First-principles data

Compound, Symmetry, System, Functional, Remark, Highest-frequency Γ mode without LO–TO splitting [cm⁻¹], measured
MoTe2, -, sheet, GGA-PBEsol, without LO-TO splitting, 296, -
Zn3Cu3P4, P-43m, -, PET-OMAD-S (machine-learned potential), without LO-TO splitting, 354, -
Al4NbTi, Amm2, -, PET-OMAD-S (machine-learned potential), without LO-TO splitting, 346, -
Zn6S2Se3Te, P3m1, -, GGA-PBEsol, without LO-TO splitting, 324, -
zinc-blende CdTe, F-43m, -, bond-order (force field), without LO-TO splitting, 184, highest zone-centre phonon = 141 cm⁻¹ (Raman scattering)
AlWNb, P-6m2, -, GGA-PBE, without LO-TO splitting, 265, -
Na2Li2OTe, R-3m, -, GGA-PBEsol, without LO-TO splitting, 440, -
ordered Si0.5Ge0.25Sn0.25, P-4m2, "(001) biaxial strain, ε = +1.2%", GFN1-xTB (tight binding), without LO-TO splitting, 347, -